Simulation summary

compound  space group  case  theory  remark  result  expt.
HfVO4  I41md  -  HSE06  doubtful: the cell and its end members may not have kept one structure  energy of mixing from VO2 and HfO2 in the P42/mnm structure 43.08 meV/atom  -
BaLaAuTe3  P21/m  -  HSE06  -  calculated band gap 0.98 eV  -
9R Cu  -  -  CHGNet 0.3.0 (machine-learned potential)  -  energy relative to the fcc structure -3.46 meV/atom  -
akimotoite (MgSiO3)  R-3  +1.5% uniaxial strain along [0001]  GGA-PBEsol  without LO-TO splitting  top optical phonon 765 cm⁻¹  unstrained MgSiO3 (R-3): highest zone-centre phonon = 802 cm⁻¹ (powder, 293 K, Raman spectroscopy)
stannite-type Cu2HgGeTe4  -  -  r²SCAN  -  density 6.593 g/cm³; mean distance to the nearest neighbour 2.613 Å; lattice constant a 6.187 Å; lattice constant c 11.99 Å; mean distance from the Ge site to its 4 nearest neighbours 2.642 Å  density = 6.783 g/cm³ (stannite, 300 K, X-ray), a = 6.11 Å
TiSn2S6  C2/m  -  HSE06+D3(BJ)  -  calculated band gap 1.02 eV  -
LaNi4Si  Cmmm  -  PET-OMat-S (machine-learned potential)  -  energy of formation -0.55 eV per atom  -
CaGa2S2Se2  Cccm  on the lattice of SrGa2S2Se2  SevenNet-l3i5 (machine-learned potential)  without LO-TO splitting  top optical phonon 347 cm⁻¹  -
Al2Te3Se2  Cm  -  r²SCAN  -  energy of formation -0.43 eV per atom  -
CrRu2Zn  Fm-3m  at 10 GPa  GGA-PBEsol  -  volume 12.3 Å³ per atom  -
IrNiSn4  P4/mmm  on the lattice of CoNiSn4  AM05  -  density of states within about 0.2 eV of the Fermi level 0.277 states/eV per atom  -
La2RhSe  R-3m  -  LDA  -  volume 26.0 Å³ per atom  -
K2Rb2SeSO6  P3m1  -  HSE06  -  calculated band gap 5.68 eV  -
HfNbCu2Si4  P4mm  -  PET-OMAD-S (machine-learned potential)  -  lowest optical phonon at the zone centre (negative if imaginary) 117.8 cm⁻¹  -
Ti3Rh2Ag  P4/mmm  -  r2SCAN+rVV10  -  net moment 0.33 μB per atom  -
B2PAs  P-4m2  -  HSE06  -  calculated band gap 1.80 eV  -